First-principles data

With HSE06, we obtain for TiCdLi2O4 (I-42m) a calculated bandgap energy of 4.53 eV. With r²SCAN, we obtain for the (101) surface of Zr4C2O (C2/m) a workfunction of 2.88 eV. Calculations on NbTa2C3 (Cmcm) with HSE06 yield a calculated bandgap energy of 0.00 eV. Calculations on magnesium carbodiimide(01-12) surface (R-3m) with r²SCAN yield an ionisation potential from a semi-local functional of 5.64 eV and a semilocal EA of 1.34 eV. Calculations on ordered Ga0.25Al0.75N (Pmn21) with evGW0 yield a calculated bandgap energy of 5.79 eV. In experiments on Ga0.25Al0.75N (alloy, wurtzite, P63mc), the band gap is 5.25 eV (film, 300 K, deep-UV photoluminescence). Calculations on WNiLaKO6 (P21/m) with HSE06 yield a maximum local moment m_max of 1.72 μB, a μ_0M_s of 0.00 T and a magnetic energy difference ΔE = E_other − EFM (lowest-energy other order) of -4 meV per magnetic atom. With HSE06, we obtain for Ba12SrO20 (I4mm) a calculated smallest direct band-gap energy Eg,dir of 3.07 eV and a calculated band gap including spin-orbit coupling of 2.66 eV. With r²SCAN, we obtain for Cd2ZrSc2B4 (P-3m1) a rigidity modulus of 69 GPa and an elastic modulus of 173 GPa.